We ran PET-OMat-S (machine-learned potential) on HfCrPt$_4$ [Pmmm] (remark: not the ground state) and found that its heat of formation is -0.60 eV/atom.

We ran PBEsol+DMFT on ordered Zr$_{0.5}$Ti$_{1.5}$Ta [P4/mmm] and found that its largest paramagnetic-state d-shell local moment at long times is 0.283 Bohr magnetons, its largest instantaneous d-electron local moment is 1.655 Bohr magnetons and its ratio of the quasiparticle effective mass to the band mass is 1.137.

When FePt$_2$Ni [P4/mmm] (under uniaxial strain of -0.75% in the [001] direction) is calculated with OFR2, the DOS near E$_F$ (about ±0.2 eV) is 0.775 states/eV per atom, the average Fermi velocity is 3.645 10⁵ m/s, the degree of spin polarisation around E$_F$ is -54.44 %, the maximum spin magnetic moment on a single atom is 3.199 Bohr magnetons, the energy relative to the unstrained structure is 0.460 meV atom⁻¹ and the uniaxial stress (tension positive) is -1.258 GPa.

When Sc$_4$AlIn$_3$O$_{12}$ [P$\bar{1}$] is calculated with DD-PBE0, the calculated band-gap energy is 5.50 eV.

We ran PET-OMat-S (machine-learned potential) on SrCa$_2$O$_3$ [P$\bar{3}$m1] (at p = 6 GPa) and found that its mean phonon thermal conductivity κ$_{ph}$ at a temperature of 300 K is 11.20 W/m·K, its phonon thermal conductivity perpendicular to the c-axis at 300 K is 11.93 W/m·K, its lattice thermal conductivity κ$_L$ along c at 300 K is 9.731 W/m·K and its mean κ$_{lat}$ of the monoisotopic crystal at T = 300 K is 11.34 W/m·K.

We ran PET-OMat-S (machine-learned potential) on herzenbergite (tin monosulfide) (-0.75% isotropic strain within the (001) plane) and found that its volume is 25.6 A^3/atom. Measurements on unstrained SnS (Pnma) find a volume of 24.19 Å³/atom (diffraction).

We ran GGA-PBEsol on BaRhCoAs$_2$ [I$\bar{4}$m2] (remark: without LO-TO splitting) and found that its highest optical phonon frequency at Γ is 278 cm^-1.

When chalcopyrite copper gallium diselenide (+0.5% isotropic strain within the (100) plane) is calculated with HISS, the volume is 21.9 A^3/atom. In experiments on unstrained CuGaSe2 (I-42d), the volume is 21.76 Å³/atom (293 K, diffraction).

We ran r²SCAN on monoclinic Ta3NbAsSb3 [Cm, #8] and found that its density is 11.06 g/cc, its average nearest-neighbour interatomic distance is 2.683 Å, its lattice constant a is 12.69 Å, its lattice parameter b is 3.635 Å, its lattice constant c is 7.311 Å and its β (conventional cell) is 106.6 deg.

We ran HSE on InGaPSb [P3m1] and found that its heat of formation is -0.28 eV/atom.

We ran PET-OMAD-S (machine-learned potential) on In$_3$Ga$_3$PAs$_5$ [Pmm2] and found that its volume is 24.9 A^3/atom.

When Ca$_2$MgVO$_4$ [Cmmm] is calculated with PET-OMat-S (machine-learned potential) (remark: not the ground state), the transverse elastic wave velocity in the polycrystal is 4.651 km/s and the elastic-constant Debye temperature T$_D$ is 665.2 K.

When Al4AsP3 [Pmm2] is calculated with HSE, the density is 2.714 g/cc, the average nearest-neighbour interatomic distance is 2.381 Å, the lattice constant a is 3.909 Å, the lattice parameter b is 7.819 Å, the lattice constant c is 5.521 Å and the average of the 4 shortest interatomic distances from the P site is 2.378 Å.

When Al$_3$PAs$_2$ [Imm2] is calculated with r²SCAN, the lattice constant a is 3.967 Å, the lattice parameter b is 11.89 Å, the lattice constant c is 5.604 Å, the density is 3.288 g/cc and the average nearest-neighbour interatomic distance is 2.401 Å.

When ordered Sc$_{0.5}$Al$_{0.5}$N [P$\bar{4}$m2] (-2% isotropic strain within the (001) plane) is calculated with GGA-PBEsol, the lowest optical-branch frequency at the BZ center (negative for an imaginary mode) is 255.3 cm^-1, the mean phonon thermal conductivity κ$_{ph}$ at a temperature of 300 K is 85.52 W/m·K, the phonon thermal conductivity perpendicular to the c-axis at 300 K is 101.0 W/m·K, the lattice thermal conductivity κ$_L$ along c at 300 K is 54.63 W/m·K and the mean κ$_{lat}$ of the monoisotopic crystal at T = 300 K is 85.58 W/m·K.

When LaZn$_4$Pd [F$\bar{4}$3m] is calculated with revTPSS, the DOS near E$_F$ (about ±0.2 eV) is 0.598 states/eV per atom.

We ran GGA-PBEsol on BaIn$_2$Te$_4$ [Cccm] and found that its heat of formation is -0.75 eV/atom.

When Bi2Se2IBr [Pm] (+2.4% uniaxial strain along [001]) is calculated with HSE06+D3, the lattice constant a is 6.558 Å, the lattice parameter b is 4.185 Å, the lattice constant c is 7.617 Å, the density is 6.218 g/cc, the average nearest-neighbour interatomic distance is 2.893 Å and the shortest I–neighbor distance in the first coordination shell is 3.225 Å.

When PdPt$_3$S$_4$ [C2/m] is calculated with SOGGA, the DOS near E$_F$ (about ±0.2 eV) is 0.462 states/eV per atom.

When ScRhSi [P-62m] is calculated with HSE, the calculated band-gap energy is 0.00 eV.

When Co$_3$PtN [Pm$\bar{3}$m] (-1% isotropic strain within the (001) plane) is calculated with HSE, the DOS near E$_F$ (about ±0.2 eV) is 0.226 states/eV per atom, the degree of spin polarisation around E$_F$ is -61.04 %, the maximum spin magnetic moment on a single atom is 2.263 Bohr magnetons, the energy relative to the unstrained structure is -17.69 meV atom⁻¹ and the average in-plane stress (tensile positive) is -1.917 GPa.

When ZrHf$_2$CN$_2$ [Imm2] is calculated with GGA-PBEsol, the lowest optical-branch frequency at the BZ center (negative for an imaginary mode) is 136.1 cm^-1, the electron-phonon mass enhancement parameter λ is 0.507 and the electron mean free path at 300 K is 8.362 nm.

When BaSrAuGa [R3m] is calculated with r²SCAN, the DOS near E$_F$ (about ±0.2 eV) is 0.761 states/eV per atom, the average Fermi velocity is 2.770 10⁵ m/s, the direction-averaged Drude plasma frequency is 2.359 eV, the intraband plasma frequency ω$_p$ (E ∥ ab) is 2.528 eV, the ħω_p,c is 1.979 eV and the ρ$_{0λ}$ averaged over transport directions is 39.25 10⁻¹⁶ Ω m².

We ran r²SCAN on NaCl-type barium oxide and found that its volume is 21.3 A^3/atom.